formula & symmetry & method & remark & result & measured \\
\hline
orthorhombic La₂OsIrSi₄ & Amm2 & SevenNet-0 (machine-learned potential) & - & volume 19.1 Å³ per atom & - \\
Ge2BiSbS6 & Cm & PET-MAD-S 1.6 (machine-learned potential) & without LO-TO splitting & highest zone-center phonon frequency 471 cm⁻¹ & - \\
orthorhombic Cd$_{2}$SnO$_{4}$ & - & GGA-PBEsol & - & volume 12.7 Å³ per atom & volume = 12.51 Å³/atom (diffraction) \\
Ga$_{4}$P$_{3}$Bi & No. 121 & r²SCAN & - & formation energy -0.32 eV per atom & - \\